Computed values

With MACE-MPA-0 (machine-learned potential), we obtain for Sr2AgAl (No. 38) a mean atomic volume of 33.0 A^3/atom.
With SevenNet-0 (machine-learned potential), we obtain for LaHfNO2 (No. 24) a mean atomic volume of 14.0 A^3/atom.
With MS0, we obtain for GaB2NAs2 (No. 156) (external pressure of 3 GPa) a mean atomic volume of 12.9 A^3/atom.
With TM, we obtain for WPtAg (P4/nmm) (-2.4% biaxial strain in the (001) plane) a mean atomic volume of 15.4 A^3/atom.
With HSE06, we obtain for RuCd2 (I4/mcm) a mean atomic volume of 19.1 A^3/atom.
With optB88-vdW, we obtain for zinc silicate (No. 65) a mean atomic volume of 10.0 A^3/atom. Experiment gives Zn2SiO4 (R-3) a volume of 12.52 Å³/atom (diffraction).
Calculations on NaKSe (P4/nmm) with rMS-RPBEl yield a mean atomic volume of 34.0 A^3/atom. In the lab, NaKSe (Pnma) shows a volume of 28.00 Å³/atom (diffraction).
Calculations on V2MoRu (No. 123) with LDA yield a mean atomic volume of 13.2 A^3/atom.
Calculations on NbAgIn2 (P4/mmm) with HSE06 yield a mean atomic volume of 19.3 A^3/atom.
Calculations on Na2CsNbO4 (No. 121) ((001) biaxial strain, ε = -1%) with PET-OMAD-S (machine-learned potential) yield a mean atomic volume of 17.5 A^3/atom.
Calculations on Mg2PbSiP4 (I-4) with SCAN0 yield a mean atomic volume of 23.0 A^3/atom.
With rev-vdW-DF2, we obtain for gallium(II) sulfide (No. 194) a mean atomic volume of 18.4 A^3/atom.